LDA run on In3S2Te2 (space group #12), at the lattice parameters of Y3Te2S2 finished: average DOS within approximately ±0.2 eV of the Fermi level = 0.290 states/eV per atom
r2SCAN+rVV10 run on Cl2OV (space group #12) finished: volume = 18.1 A^3/atom
HSE06 run on magnesium sodium tin sulfide MgNa2SnS4 (space group #82), at the lattice parameters of MgNa2SnSe4 (remark: doubtful: it relaxed to a cell whose proportions differ from the given one's by over 8%) finished: K0 = 16 GPa
PBEsol run on RuCo6Ni2 intermetallic (space group #71) (remark: doubtful: two programs disagree under PBEsol) finished: volume = 10.8 A^3/atom
r2SCAN run on PtCu6Ga intermetallic (space group #187) finished: volume = 12.4 A^3/atom
HSE06 run on barium strontium zinc chloride BaSrZn2Cl8 (space group #82) finished: computed lowest direct bandgap = 6.034 eV, median photon energy hν for optical transitions = 10.89 eV
rVV10 run on C14H12F4At2N2 (space group #14) (remark: without LO-TO splitting) finished: highest-frequency Γ mode without LO–TO splitting = 3064 cm⁻¹
PBEsol run on SrCaO4 (space group C2) finished: electron effective mass = 1.16 m_e
PBEsol run on FrLiHgSe2 (space group I-4m2) (remark: without LO-TO splitting) finished: highest-frequency Γ mode without LO–TO splitting = 280 cm⁻¹
PBEsol run on Ba2Pd6SiAs (space group R-3m) finished: K0 = 100 GPa
PET-OMat-S (machine-learned potential) run on copper gold gallium selenide Cu2AuGaSe4 (space group #121), ε_biax = +1% in the (100) plane finished: volume = 23.0 A^3/atom
PET-OMat-S (machine-learned potential) run on Ta5Cr4 intermetallic (space group #139) finished: K0 = 208 GPa
HSE06 run on chalcostibite CuS2Sb (space group #62), at 4.5 GPa finished: a = 5.901 Å, b-axis length = 3.727 Å, cell parameter along the c axis = 14.17 Å, ρ = 5.318 g/cm^3, average nearest-neighbor distance = 2.316 Å, smallest first-neighbour distance of sulfur = 2.268 Å [measured: CuS2Sb (Pnma): a = 6.016, b = 3.797, c = 14.499 Å (diffraction, on the paper's own axes); CuS2Sb (chalcostibite, Pnma) at ambient pressure: density 4.959 g/cm³ (natural mineral, specific gravity)]
r2SCAN run on tungsten chromium oxide W3CrO12 (space group #8) finished: ρ = 6.017 g/cm^3, average nearest-neighbor distance = 1.757 Å, a = 10.67 Å, b-axis length = 10.71 Å, cell parameter along the c axis = 3.845 Å, interaxial angle β in the conventional cell = 90.42 degrees
HSE12s run on lanthanum tin oxide LaSnO (space group #129) finished: computed bandgap = 0.00 eV
PBEsol run on CuLa2LiO2S2 (space group #115) finished: low-frequency dielectric constant = 18.9